Computed values

Crystal & Space group & System & Method & Remark & Enthalpy of formation [eV per atom] & experimental value \\
\hline
Ta2NbPN2 & Pm, #6 & - & MACE-MPA-0 (machine-learned potential) & - & -0.8 & - \\
Hf2WSiO8 & I-4m2 & - & LAK & - & -3.0 & - \\
KScZr2O6 & P4/mmm, #123 & - & DFT (r2SCAN) & - & -3.1 & - \\
PtNi3GeSi3 & Pm, #6 & - & DFT (LDA) & doubtful: it includes the strain energy of another functional's geometry & -0.6 & - \\
In4AlAs2Sb3 & R3m, #160 & - & DFT-PBE & doubtful: it includes the strain energy of another functional's geometry & -0.1 & - \\
Mo2NbGe6 & C222, #21 & - & DFT (r2SCAN) & doubtful: it includes the strain energy of another functional's geometry & -0.2 & - \\
ordered Mg0.25Zn0.75S & P3m1, #156 & - & DFT-PBEsol & - & -1.0 & - \\
spinel Si3N4 & - & - & DFT-PBE & - & -1.0 & formation enthalpy = -776 kJ/mol (powder, oxide melt drop solution calorimetry) \\
CsLi2CuS2 & P-6m2, #187 & - & DFT-PBEsol & - & -0.2 & - \\
ZnS & P63mc, #186 & starting from P63mc structure 1 & DFT (LDA) & doubtful: it includes the strain energy of another functional's geometry & -0.9 & ZnS (sphalerite, F-43m): formation enthalpy = -205.98 kJ/mol (298.15 K) \\
PtGe3Se3Te & P4/mmm, #123 & - & MACE-MPA-0 (machine-learned potential) & - & -0.1 & - \\
LiZnPO4 & I-4, #82 & - & DFT-PBEsol & - & -2.2 & - \\
In3P2As & C2221 & - & PBEsol+D3 & - & -0.2 & - \\
AgCd2GaO4 & P2/m, #10 & - & DFT-PBE & - & -1.0 & - \\
Ge2SnN4 & Pm & - & DFT-PBE & doubtful: it includes the strain energy of another functional's geometry & 0.2 & - \\
AgRu & P-6m2, #187 & - & PET-OMat-S (machine-learned potential) & - & 0.6 & - \\
ZnLiAl & P4mm, #99 & - & DFT (LDA) & - & 0.0 & - \\
Al3As2Sb & Cm & - & SevenNet-0 (machine-learned potential) & - & -0.4 & - \\
MgCaZnO3 & P3m1, #156 & - & MACE-MPA-0 (machine-learned potential) & - & -2.3 & - \\
Ba3WS6 & Fm-3m, #225 & - & DFT-PBE & doubtful: it includes the strain energy of another functional's geometry & -1.2 & - \\
NbMo2ReS8 & P3m1, #156 & - & DFT-PBE & doubtful: it includes the strain energy of another functional's geometry & -0.8 & - \\
MoOS & P4/nmm, #129 & - & DFT (r2SCAN) & doubtful: it includes the strain energy of another functional's geometry & -1.0 & - \\
PbCdTe2 & P3m1 & - & DFT-PBE & doubtful: it includes the strain energy of another functional's geometry & -0.3 & - \\
MnCo3 & P-6m2, #187 & - & DFT (LDA) & doubtful & 0.0 & - \\
antiperovskite Sr3PbO & - & - & vdW-DF-cx & - & -1.7 & - \\
ScTaO4 & P-4m2, #115 & - & DFT (r2SCAN) & doubtful: it includes the strain energy of another functional's geometry & -3.4 & - \\
Ca3Ag3AsP2 & P-62c, #190 & - & rVV10 & doubtful: it includes the strain energy of another functional's geometry & -0.8 & - \\
LuAuGe & P63mc, #186 & - & DFT (r2SCAN) & - & -0.8 & - \\
Ba3HfPb2O9 & Amm2, #38 & - & DFT-PBE & doubtful: it includes the strain energy of another functional's geometry & -2.2 & - \\
NaIn & Pm-3m & - & DFT (LDA) & doubtful: it includes the strain energy of another functional's geometry & -0.1 & - \\
In6GaP5As2 & I4mm & - & DFT-PBEsol & - & 0.0 & - \\
ZrC & P63mc & started as P63mc (form 1) & DFT-PBEsol & - & -0.3 & ZrC (Fm-3m): formation enthalpy = -47 kcal/mol (single crystal, 298.15 K) \\